First-principles data

According to PET-OMAD-S (machine-learned potential), BaMg2AgSi (I4mm) has an E_f of -0.28 eV atom⁻¹.
According to MACE-MPA-0 (machine-learned potential), AgCu2AsSe4 (P-42m) has an E_f of 0.02 eV atom⁻¹.
According to PBEsol, Ti2Nb2CrN5 (R-3m) (R-3m order with 43% unlike pairs) has an E_f of -1.35 eV atom⁻¹.
At the MS-PBEl level, In3AsSb2 (P-3m1) (P3m1 atomic arrangement with 17% mixed pairs) (remark: doubtful: it includes the strain energy of another functional's geometry) shows an E_f of -0.01 eV atom⁻¹.
At the OFR2 level, HfNb2Ta6C6 (Immm) (remark: doubtful: it includes the strain energy of another functional's geometry) shows an E_f of -0.69 eV atom⁻¹.
According to MACE-MPA-0 (machine-learned potential), Ti4AuAsP2 (P-6m2) has an E_f of -0.89 eV atom⁻¹.
According to PET-OMat-S (machine-learned potential), Au3Cu (Pmmn) has an E_f of -0.03 eV atom⁻¹. In the lab, Au3Cu (phase not stated) shows a formation enthalpy of -16.1 kJ/mol (298 K).
According to MACE-MPA-0 (machine-learned potential), Pd8Cu (I4/mmm) has an E_f of -0.02 eV atom⁻¹.
According to WC, 1T-HfSe2 (remark: doubtful: it includes the strain energy of another functional's geometry) has an E_f of -1.33 eV atom⁻¹.
According to r2SCAN, BaCa2MgSnSiO8 (P3) has an E_f of -2.88 eV atom⁻¹.
At the r²SCAN+D3(BJ) level, CdV2S6 (C2/m) (remark: doubtful: it includes the strain energy of another functional's geometry) shows an E_f of -0.74 eV atom⁻¹.
At the MACE-MPA-0 (machine-learned potential) level, Ni2CuAl4 (R3m) shows an E_f of -0.19 eV atom⁻¹.
At the PBEsol level, MgMnRu4Ga2 (P4/mmm) shows an E_f of -0.15 eV atom⁻¹.
According to PBEsol, NaLiCrO4 (I-4) has an E_f of -2.01 eV atom⁻¹.
According to HSE06, ZnAl4As4S (R3m) has an E_f of -0.69 eV atom⁻¹.
According to PET-OMAD-S (machine-learned potential), Ta2W3Sn (Cmmm) has an E_f of 0.17 eV atom⁻¹.
At the r²SCAN+D3(BJ) level, P2O3 (R3m) shows an E_f of -1.59 eV atom⁻¹. Experiment gives P4O6 (P21/m) a formation enthalpy of -1640.1 kJ/mol (298 K).
At the HSE06+D3(BJ) level, BrI (P6_3/mmc) (remark: doubtful: it includes the strain energy of another functional's geometry) shows an E_f of 0.21 eV atom⁻¹. In experiments on BrI (Cmc21), the formation enthalpy is -10.3 kJ/mol (298 K).
According to PET-OMat-S (machine-learned potential), Nb3Rh (Pm-3n) has an E_f of -0.29 eV atom⁻¹.
At the MACE-MPA-0 (machine-learned potential) level, 2H-TaS2 (remark: doubtful: it includes the strain energy of another functional's geometry) shows an E_f of -1.05 eV atom⁻¹. Measurements on it find a formation enthalpy of -354 kJ/mol, or -1.223 eV/atom (powder, Kubaschewski's thermochemical tables).
At the LDA level, As2Te3 (C2/m) (remark: doubtful: a label or description may not fit the structure that was computed) shows an E_f of -0.01 eV atom⁻¹. Experiment gives As2Te3 (monoclinic, C2/m) a formation enthalpy of -37.7 kJ/mol (298.15 K).
At the r2SCAN level, P2-NaCoO2 (P63/mmc) shows an E_f of -1.61 eV atom⁻¹.
At the HSE06 level, La3Au2 (P4/mbm) shows an E_f of -0.65 eV atom⁻¹.
At the HSE06 level, InAsS4 (I-4) shows an E_f of -0.29 eV atom⁻¹.
At the r²SCAN+D3(BJ) level, CaH2 (Fm-3m) shows an E_f of -0.67 eV atom⁻¹. Measurements on CaH2 (Pnma) find a formation enthalpy of -189 kJ/mol (298.15 K).
According to r2SCAN, hexagonal BaTiSe3 has an E_f of -1.75 eV atom⁻¹.
At the MS2 level, KH2PO3Se (Cm) (remark: doubtful: it includes the strain energy of another functional's geometry) shows an E_f of -1.43 eV atom⁻¹.
According to r²SCAN+D3(BJ), ordered HfS1.5Se0.5 (Pm) has an E_f of -1.81 eV atom⁻¹.
At the SOGGA level, Co3GaC (Pm-3m) shows an E_f of -0.20 eV atom⁻¹.
At the PBEsol level, Ba2CaN2 (I4/mmm) shows an E_f of -0.37 eV atom⁻¹.
According to LAK, TeAsBr (C2/m) (remark: doubtful: it includes the strain energy of another functional's geometry) has an E_f of -0.24 eV atom⁻¹.
At the SevenNet-l3i5 (machine-learned potential) level, Zr2NbGe2 (P4/mbm) shows an E_f of -0.76 eV atom⁻¹.